Calculated properties

At the r2SCAN+U level, gaudefroyite (Ca$_4$Mn$_3$O$_3$(BO$_3$)$_3$(CO$_3$)) shows a net magnetic moment μ of 0.46 Bohr magnetons per atom. At the r2SCAN level, Ag$_6$SeF$_{12}$ (R$\bar{3}$) shows a net magnetic moment μ of 0.11 Bohr magnetons per atom. At the r2SCAN+U level, Ba$_2$CoO$_4$ (P2$_1$/c) shows a net magnetic moment μ of 0.00 Bohr magnetons per atom. At the r2SCAN level, CuMgP$_4$O$_{12}$ (C2/c) shows a net magnetic moment μ of 0.06 Bohr magnetons per atom. At the r2SCAN+U level, Co$_2$AlO$_4$ (Imma) shows a net magnetic moment μ of 0.00 Bohr magnetons per atom. According to r2SCAN+U, Ba$_2$CoTeO$_6$ (Fm$\bar{3}$m) has a net magnetic moment μ of 0.00 Bohr magnetons per atom. At the r2SCAN+rVV10 level, CrMoSe$_4$ (P$\bar{6}$m2) shows a net magnetic moment μ of 0.00 Bohr magnetons per atom. According to r2SCAN, PuPt3 (Pm-3m) has a net magnetic moment μ of 1.09 Bohr magnetons per atom. According to r2SCAN, Ba$_2$Cu$_2$RhF$_{12}$ (P$\bar{1}$) has a net magnetic moment μ of 0.00 Bohr magnetons per atom. According to r2SCAN, Ag$_6$PtF$_{12}$ (R$\bar{3}$) has a net magnetic moment μ of 0.11 Bohr magnetons per atom. At the r2SCAN level, Cr$_2$TiS$_4$ (C2/m) shows a net magnetic moment μ of 1.14 Bohr magnetons per atom. According to r2SCAN+U, SnVO2 (C2/m) has a net magnetic moment μ of 0.00 Bohr magnetons per atom. At the r2SCAN+U level, trirutile Cr$_2$TeO$_6$ shows a net magnetic moment μ of 0.00 Bohr magnetons per atom. According to r2SCAN+U, Mg$_2$FeF$_6$ (P4$_2$/mnm) has a net magnetic moment μ of 0.44 Bohr magnetons per atom. At the r2SCAN level, EuFe$_2$As$_2$ (I4/mmm) shows a net magnetic moment μ of 0.00 Bohr magnetons per atom. Measurements on EuFe2As2 (Fmmm) find a saturation moment per atom of 1.4 μB (in a saturating field, along c, 2 K, SQUID magnetometry). At the r2SCAN level, Sr$_3$V$_2$O$_3$S$_4$ (P6$_3$) shows a net magnetic moment μ of 0.17 Bohr magnetons per atom. At the r2SCAN+U level, Ba$_2$FeRuO$_6$ (Fm$\bar{3}$m) shows a net magnetic moment μ of 0.00 Bohr magnetons per atom. At the r2SCAN level, Rb2Cu(H2P2O7)2·2H2O (P-1) shows a net magnetic moment μ of 0.03 Bohr magnetons per atom. At the r2SCAN level, PdCuAsO (P4/nmm) shows a net magnetic moment μ of 0.00 Bohr magnetons per atom. At the r2SCAN level, TiV$_3$N$_4$ (Pm$\bar{3}$m) shows a net magnetic moment μ of 0.00 Bohr magnetons per atom. According to r2SCAN+rVV10, Rb$_2$CuCl$_4$ (Cmce) has a net magnetic moment μ of 0.14 Bohr magnetons per atom. According to r2SCAN+U, Ag$_3$Ni$_2$O$_4$ (P6$_3$/mmc) has a net magnetic moment μ of 0.00 Bohr magnetons per atom. At the r2SCAN level, Sr$_2$AlO$_4$ (I4/mmm) shows a net magnetic moment μ of 0.14 Bohr magnetons per atom. According to r2SCAN+U, Tl$_2$U$_3$MoO$_{12}$ (C2/m) has a net magnetic moment μ of 0.11 Bohr magnetons per atom.